DFT results

## RbO3Br (R3m), +0.5% biaxial strain in the (0001) plane
PET-OMAD-S (machine-learned potential) results
volume: 18 Å³/atom

## LiPN2 (I-42d)
r2SCAN results
volume: 9 Å³/atom
lab value: volume 9.31 Å³/atom (diffraction)

## PtK₂Br₄ (P4/mmm, no. 123), +2% (001) biaxial strain
LAK results
volume: 34 Å³/atom

## bcc Rb
SevenNet-0 (machine-learned potential) results
remark: doubtful: the result may have an error that comes from the set-up or the analysis
volume: 102 Å³/atom
lab value: volume 88.23 Å³/atom (77 K, diffraction)

## NaInO2 (R-3m), +1.2% biaxial strain in the (0001) plane
SevenNet-l3i5 (machine-learned potential) results
volume: 13 Å³/atom

## Al₂PN (R3m, no. 160)
PBEsol results
volume: 15 Å³/atom

## hcp Ag, at a pressure of 4.5 GPa
EAM (force field) results
volume: 16 Å³/atom
lab value: Ag (P63/mmc) at ambient pressure: volume 17.81 Å³/atom (diffraction)

## Ca2Ge (Fm-3m)
LDA results
volume: 29 Å³/atom
lab value: Ca2Ge (P63mc): volume 31.39 Å³/atom (diffraction)